Computed values

formula  space group  system  lab value  method  remark  result
TiVGe₄  No. 12  -  -  HSE06 hybrid DFT  -  calculated electronic band gap 0.00 eV
AlIn₂As₃  No. 156  -  -  GGA-PBEsol  -  calculated minimum direct band gap 0.174 eV
Ni₂SiO₄ spinel  -  +1.5% biaxial strain in the (111) plane  unstrained Ni2SiO4 (Fd-3m): volume 9.30 Å³/atom (293 K, diffraction)  HSE06 hybrid DFT  -  V/N 9.5 A^3/atom
Ga₂BAs₂Sb  No. 44  -  -  WC  -  V/N 21.1 A^3/atom
InCd₂AgS₄  No. 121  -  -  GGA-PBEsol  -  electron band mass 0.09 mₑ
Y₂O₃  No. 60  at 20 GPa  Y2O3 (Ia-3) at ambient pressure: highest zone-centre phonon 592 cm⁻¹ (powder, Raman)  GGA-PBEsol  without LO-TO splitting  maximum zone-center phonon frequency (no LO-TO splitting) 645 cm-1
Al2AsSb  P-4m2  -  -  PBEsol on HSE06 bands with spin–orbit coupling  -  300 K electron mobility averaged over x, y and z 1568 cm2/V·s; basal-plane component of the electron mobility tensor at 300 K 1566 cm2/V·s; electron mobility parallel to c at 300 K 1573 cm2/V·s; longitudinal electron mobility (parallel to stress, 300 K) 1566 cm2/V·s; mean electron mobility transverse to the applied stress at 300 K 1570 cm2/V·s; hole mobility μ_h at 300 K (averaged over directions) 541.9 cm2/V·s
GaInZnSeS₂Te  No. 1  -  -  HSE06 hybrid DFT  -  calculated electronic band gap 2.15 eV
Ga₂Bi₅ScO₂  No. 139  -  -  r2SCAN meta-GGA  -  density of states within about 0.4 eV of the Fermi energy 0.513 states/eV per atom; largest normal-mode wavenumber at the simulation cell's Brillouin-zone center 544.9 cm-1
AlNi₂Pd  No. 123  -  -  rSCAN  doubtful: it includes the strain energy of another functional's geometry  heat of formation -0.46 eV atom⁻¹
C₂HgN₂S₂  No. 14  on the lattice of C2HgN2Se2  -  GW (G0W0 from HSE06)  -  calculated minimum direct band gap 5.378 eV
TaTi₂S₅Se  No. 156  at 6 GPa  -  rVV10  without LO-TO splitting  maximum zone-center phonon frequency (no LO-TO splitting) 403 cm-1
B₄P₃Sb  No. 38  +1.5% uniaxial strain along [001]  -  r2SCAN meta-GGA  -  a-axis lattice constant 3.323 Å; b-axis lattice constant 6.665 Å; c lattice constant 9.612 Å; theoretical density 4.024 g cm⁻³; average nearest-neighbor distance 1.997 Å; minimum first-shell distance around Sb 2.157 Å
InAl₃AsSb₃  No. 8  -  -  r2SCAN meta-GGA  -  V/N 29.0 A^3/atom
ZrMgTeO₆  No. 149  +3% biaxial strain in the (11-20) plane, other dimensions held  -  HSE06 hybrid DFT  without LO-TO splitting  maximum zone-center phonon frequency (no LO-TO splitting) 684 cm-1
Zn₂NiRh  No. 123  -  -  HSE06 hybrid DFT  -  density of states within about 0.2 eV of the Fermi energy 0.243 states/eV per atom; average band velocity magnitude at E_F 6.543 10⁵ m/s
RuOsBaO₆  No. 149  -  -  MACE-MPA-0 (machine-learned potential)  -  single-crystal elastic constant C44 24.45 GPa; Poisson's ratio (Voigt–Reuss–Hill average) 0.354; polycrystalline longitudinal sound velocity 4.538 km/s; polycrystalline shear wave velocity 2.159 km/s; θ_D^el 288.6 K
Al₃NiRu₂  No. 123  -  -  r2SCAN meta-GGA  -  V/N 12.8 A^3/atom
ZrTa5Pt2  P-4m2  -  -  MACE-MPA-0 (machine-learned potential)  -  lowest Γ-point phonon frequency excluding acoustic modes (imaginary reported as negative) 68.44 cm-1
Cd₂Cs₂SPo₂  No. 12  +3% uniaxial strain along [001]  -  HSE06 hybrid DFT  -  d_max from Cs to its first coordination shell 3.456 Å; average strain perpendicular to the loading direction -0.720 %
LaSi₃  No. 59  -  -  r2SCAN meta-GGA  -  V/N 19.7 A^3/atom
AgRbAsCl₆  No. 5  -  -  SevenNet-l3i5 (machine-learned potential)  -  B_0 12 GPa
PtV₂HfS₈  No. 12  -  -  HSE06 hybrid DFT  -  V/N 20.1 A^3/atom
CdI2-type NiO₂  -  +1.2% shear strain between [1-100] and [0001]  -  HSE06+D3  without LO-TO splitting  maximum zone-center phonon frequency (no LO-TO splitting) 711 cm-1